Simulation summary

orthorhombic N2SiZn (Pna2_1) (pressure: 5 GPa) was studied in r²SCAN, where its effective mass of electrons equals 0.35 m_e.

Within MACE-MPA-0 (machine-learned potential), Al2NP (P-4m2) is found to have a wavenumber of the lowest-lying optical phonon at the Brillouin zone centre (negative if imaginary) of 204.0 cm^-1.

MnS (Cmc2_1) was studied in GGA-PBEsol (remark: doubtful), where its effective mass of electrons equals 1.39 m_e.

Within GGA-PBE, β-Ti is found to have a DOS near E_F (about ±0.2 eV) of 2.310 states/eV per atom and an average v_F of 2.949 10⁵ m/s.

Within GGA-PBE, TaNb2C3 (P-3m1) (on the lattice of TaNb2N3) is found to have a DOS near E_F (about ±0.2 eV) of 0.327 states/eV per atom.

Within GGA-PBEsol, H8Li3N4Tl (I-4) is found to have an orientationally averaged effective hole mass (harmonic average) of 2.756 m_e.

Within GGA-PBEsol, Co6Si6Zr (P6/mmm) is found to have a formation energy from the elements of -0.68 eV atom⁻¹.

Within GW (G0W0 from PBE), MoN2 (P63/mmc) is found to have a calculated band gap of 1.53 eV.

HfSe2SnTe2 (C2) was studied in GGA-PBE, where its Debye temperature derived from elastic moduli equals 95.55 K.

MoTe4W (P-6m2) was studied in GLLB-SC (remark: doubtful), where its effective mass of electrons equals 0.83 m_e.

Within GGA-PBEsol, Pb2SeTe (Pmc21) is found to have an a of 4.439 Å, a length of lattice vector b of 4.440 Å, a c-axis length of 12.70 Å, a ρ_calc of 8.240 g/cm^3, an avg. NN distance r_NN of 3.032 Å and a shortest Te–neighbor distance in the first coordination shell of 3.112 Å.

MnNi (Amm2) was studied in optB88-vdW, where its magnetization M equals 0.00 μB/atom.

Within r²SCAN, IrO2 (P4_2/mnm) (remark: doubtful: it includes the strain energy of another functional's geometry) is found to have a formation energy from the elements of -0.93 eV atom⁻¹. Measurements on it find a formation enthalpy of -249.4 kJ/mol, or -0.8615 eV/atom.

RuNiGe2 (Pmn21) (at 10 GPa) was studied in r²SCAN, where its a equals 3.091 Å, its length of lattice vector b equals 5.533 Å, its c-axis length equals 6.269 Å, its ρ_calc equals 9.449 g/cm^3, its avg. NN distance r_NN equals 2.370 Å and its shortest Ni–neighbor distance in the first coordination shell equals 2.381 Å.

Within GGA-PBEsol, hcp Y (P63/mmc) (+1.2% biaxial strain in the (0001) plane) is found to have an out-of-plane strain ε_⊥ for the (0001) orientation of -0.688 %.

AlGa3O6 (Cm) (-1.5% [001] uniaxial strain) was studied in GFN1-xTB (tight binding), where its E(ε) − E(0) equals 1.136 meV per atom and its longitudinal stress in uniaxial tension (+) or compression (−) equals -2.200 GPa.

Within MACE-MPA-0 (machine-learned potential), AlGaIn2O6 (P-6m2) (-3% biaxial strain parallel to (0001)) is found to have an E(ε) − E(0) of 21.26 meV per atom and a direction-averaged in-plane stress σ_ip (positive for tension) of -10.36 GPa.

Within r²SCAN, Mo7N8W (P2/m) is found to have a calculated band gap of 0.00 eV.

Within MACE-MPA-0 (machine-learned potential), As4GaIn3 (R3m) is found to have a formation energy from the elements of -0.25 eV atom⁻¹.

alpha-quartz O2Si (-1% biaxial strain parallel to (0001)) was studied in GGA-PBEsol (remark: without LO-TO splitting), where its highest phonon wavenumber at q = 0 (without LO–TO splitting) equals 1138 cm^-1. In experiments on unstrained O2Si (P3221), the highest zone-centre phonon is 1157 cm⁻¹ (1.5 K, infrared reflectivity fit).

Within GGA-PBEsol, Mg3CuO4 (C2/m) is found to have a mean Cu-site bond distance (CN = 6) of 2.135 Å.

Within GGA-PBEsol, cubic F2Hg (pressure: 2.5 GPa) is found to have an a of 5.488 Å, a ρ_calc of 9.588 g/cm^3 and an avg. NN distance r_NN of 2.376 Å. In the lab, F2Hg (fluorite type (C1), Fm-3m) at ambient pressure shows a = 5.55 Å.

HgMgTe3Zn (Imm2) was studied in PET-OMAD-S (machine-learned potential) (remark: without LO-TO splitting), where its highest phonon wavenumber at q = 0 (without LO–TO splitting) equals 268 cm^-1.

Within GGA-PBE, N4PSc5 (R-3m) is found to have an a of 3.243 Å, a c-axis length of 41.80 Å, a ρ_calc of 4.081 g/cm^3, an avg. NN distance r_NN of 2.273 Å, a shortest P–neighbor distance in the first coordination shell of 2.647 Å and a distance from phosphorus to the furthest atom in its first coordination sphere of 2.647 Å.

Pb4SnSe5 (I4/mmm) (+2% biaxial strain in the (001) plane, other dimensions held) was studied in PET-OMAD-S (machine-learned potential), where its E(ε) − E(0) equals 8.914 meV per atom and its direction-averaged in-plane stress σ_ip (positive for tension) equals 2.403 GPa.

rock-salt SSn (Fm-3m) was studied in SevenNet-l3i5 (machine-learned potential), where its shear modulus (VRH average) equals 21.99 GPa, its isotropic Young's modulus in the Voigt–Reuss–Hill (VRH) scheme equals 58.58 GPa, its elastic stiffness coefficient c11 equals 123.3 GPa, its elastic stiffness coefficient c12 equals 25.54 GPa, its elastic stiffness coefficient c44 equals 12.02 GPa and its Hill-averaged Poisson ratio equals 0.332. Experimentally, SSn (Pnma) has a shear modulus of 23.1 GPa (at room temperature, from the speeds of sound, on a sintered polycrystal), a Young's modulus of 39.6 GPa (ultrasonic pulse echo) and a Poisson's ratio of 0.37 (ultrasonic pulse echo).

Within GGA-PBEsol, Co3NiSi8 (Cmmm) (+1.6% biaxial strain parallel to (001)) is found to have a DOS near E_F (about ±0.4 eV) of 0.270 states/eV per atom, an E(ε) − E(0) of 6.491 meV per atom and a direction-averaged in-plane stress σ_ip (positive for tension) of 4.884 GPa.

A free-standing 2D crystal of CrI3 was studied in HSE, where its calculated band gap equals 2.03 eV.

Within GGA-PBE, AgAl2Ni (P-6m2) is found to have a formation energy from the elements of -0.27 eV atom⁻¹.

Within GGA-PBEsol, TaTi (Pm-3m) is found to have a ρ_calc of 11.25 g/cm^3, an avg. NN distance r_NN of 2.800 Å, an a of 3.233 Å and a minimum distance from Ti to any other atom of 2.800 Å.

InO3Sc (R32) was studied in SevenNet-l3i5 (machine-learned potential), where its wavenumber of the lowest-lying optical phonon at the Brillouin zone centre (negative if imaginary) equals 148.5 cm^-1.

Within SevenNet-l3i5 (machine-learned potential), L12 Pd3Ti is found to have a B_0 of 171 GPa.